Calculated properties

orthorhombic LaGe (Cmcm) by DFT (r2SCAN) → volume 26.9 Å³ per atom; vs measured: volume 26.46 Å³/atom (diffraction)
gasparite-(La) (LaAsO$_{4}$) by hybrid DFT (HSE06) → calculated least direct gap 6.51 eV, calculated band gap with spin-orbit coupling 6.41 eV, density 5.53 g/cm³, energy above competing phases -168 meV/atom
monoclinic TiCuKSe$_{3}$ (P2$_{1}$/m) by DFT (r2SCAN) → volume 23.4 Å³ per atom
monoclinic Ti$_{3}$Cs$_{4}$S$_{14}$ (C2/c) by r2SCAN+rVV10 → formation energy -1.22 eV per atom
MgAg3In3 (R-3) by DFT (r2SCAN) → volume 22.2 Å³ per atom
orthorhombic AlHoGe (Cmcm) by rev-vdW-DF2 → density 7.37 g/cm³, energy above competing phases -32 meV/atom, states at Fermi level 0.27 per eV per atom
orthorhombic MnTbO$_{3}$ (Pnma) by DFT (r2SCAN) (remark: 4f moments left out) → magnetic moment 0.00 μB per atom
orthorhombic CaBaSi (Pnma) by DFT (r2SCAN) → lattice thermal conductivity in its best direction at 300 K by the Boltzmann equation in r2SCAN 2.28 W/(m K)
HgIn4Te3 (P2/c), (121) surface by r2SCAN+rVV10 → surface energy 0.34 J/m²
rhombohedral In$_{2}$Mg$_{3}$Se$_{6}$ (R3), (01-12) facet by DFT (r2SCAN) → surface energy 0.53 J/m²
monoclinic FeMg$_{3}$O$_{4}$ (C2/m) by r2SCAN+U → calculated band gap 3.14 eV
orthorhombic AlSc$_{3}$Si$_{2}$ (Immm) by r2SCAN, at 300 K with vibrations → volume at 300 K with vibrations by r2SCAN 18.98 Å³ per atom
monoclinic ThLi$_{2}$Te$_{3}$ (C2/m) by HSEsol → volume 28.5 Å³ per atom
orthorhombic GeS (Cmcm) by hybrid DFT (HSE06) → calculated band gap 0.60 eV; vs measured: GeS (phase not stated): band gap 1.65 eV (direct)
orthorhombic Ti$_{2}$PbO$_{5}$ (Pmmn) by hybrid DFT (HSE06) → formation energy -2.67 eV per atom
sulvanite NbCu$_{3}$Te$_{4}$, (100) facet by DFT (r2SCAN) → ionization energy 4.56 eV
tetragonal Ti$_{2}$N (P4/nmm), spin-orbit: if heavy by isotropic Eliashberg theory in r2SCAN → superconducting temperature by isotropic Eliashberg theory 0.3 K
monoclinic La$_{2}$B$_{8}$O$_{15}$ (P2/c) by hybrid DFT (HSE06) → calculated band gap 7.12 eV
Heusler SnCuRh$_{2}$ (Fm-3m) by DFT (r2SCAN) → shear modulus 72 GPa, Young's modulus 194 GPa
monoclinic HgKSbS$_{3}$ (C2/c) by DFT (r2SCAN) → lattice thermal conductivity in its best direction at 300 K by the Boltzmann equation in r2SCAN 0.65 W/(m K)
orthorhombic In$_{2}$BaSb$_{4}$ (Pnma) by AMSET without the carriers' screening of phonons (r2SCAN's bands fitted to HSE06's, with spin-orbit coupling) → Seebeck coefficient with 10¹⁹ electrons per cm³ at 900 K by AMSET -344 μV/K, rate at which polar phonons scatter electrons in the pure crystal at 900 K 103.8 per ps
tetragonal Mn$_{9}$Zn$_{3}$O$_{16}$ (P-4m2) by r2SCAN, with HSE06's ε∞ → highest vibration at Γ, with the longitudinal shift 729 cm⁻¹
ThOTe (P4/nmm) by DFT (r2SCAN) → magnetic moment 0.00 μB per atom
TiVB4 (P6/mmm) by DFT (r2SCAN) → formation energy -0.94 eV per atom